With HSE06, we obtain for rhombohedral Cd₅S₄Se in R3m (at 2 GPa) (remark: without LO-TO splitting) a top optical phonon of 307 cm⁻¹.

With MACE-MPA-0 (machine-learned potential), we obtain for AlB2 in P6/mmm (-0.5% uniaxial strain along [0001]) (remark: without LO-TO splitting) a top optical phonon of 635 cm⁻¹. When unstrained AlB2 (hexagonal AlB2-type, P6/mmm) is measured, the highest zone-centre phonon is 980 cm⁻¹ (Raman scattering).

Calculations on rhombohedral Al₇P₂N₃Sb₂ in R3m with r2SCAN (remark: without LO-TO splitting) yield a top optical phonon of 789 cm⁻¹.

With r2SCAN, we obtain for triclinic Ag₂PAsO₆ in P1̄ (remark: without LO-TO splitting) a top optical phonon of 955 cm⁻¹.

With SevenNet-0 (machine-learned potential), we obtain for trigonal In₃NPAs in P3m1 (remark: without LO-TO splitting) a top optical phonon of 448 cm⁻¹.

With MACE-MPA-0+D3(BJ) (machine-learned potential), we obtain for In3Ga2P3As2 in Imm2 (+2% biaxial strain in the (001) plane) (remark: without LO-TO splitting) a top optical phonon of 329 cm⁻¹.

With r2SCAN, we obtain for L12 Pd₃Ti in Pm3̄m (-1.5% biaxial strain in the (111) plane) (remark: without LO-TO splitting) a top optical phonon of 237 cm⁻¹.

Calculations on triclinic ZnAsSe₂S in P1̄ (on the lattice of ZnPSe2S) with MACE-MPA-0+D3(BJ) (machine-learned potential) (remark: without LO-TO splitting) yield a top optical phonon of 383 cm⁻¹.

With PBEsol, we obtain for tetragonal Cu₂AgI₄ in P4̄2m (-2.4% biaxial strain in the (001) plane) (remark: without LO-TO splitting) a top optical phonon of 175 cm⁻¹.

With PET-OMAD-S (machine-learned potential), we obtain for orthorhombic YCN₂F in Cmcm (remark: without LO-TO splitting) a top optical phonon of 2087 cm⁻¹.

Calculations on trigonal ZrLuY in P3m1 with SevenNet-l3i5 (machine-learned potential) (remark: without LO-TO splitting) yield a top optical phonon of 160 cm⁻¹.

Calculations on orthorhombic CuPdW in Cmcm with PET-OMat-S (machine-learned potential) (remark: without LO-TO splitting) yield a top optical phonon of 228 cm⁻¹.

With r2SCAN, we obtain for Li2Mg2TlGaO6 in C2 (-0.75% biaxial strain in the (001) plane) (remark: without LO-TO splitting) a top optical phonon of 607 cm⁻¹.

Calculations on PbGeSi4 in P3m1 with HSE06 (remark: without LO-TO splitting) yield a top optical phonon of 494 cm⁻¹.

Calculations on MnTe in P63mc (on the lattice of CdTe) with PBEsol (remark: without LO-TO splitting) yield a top optical phonon of 152 cm⁻¹. In experiments on MnTe (F-43m), the highest zone-centre phonon is 190 cm⁻¹ (film, 17 K, Raman scattering).

Calculations on ilmenite-type NbNaO₃ with PBEsol (remark: without LO-TO splitting) yield a top optical phonon of 778 cm⁻¹.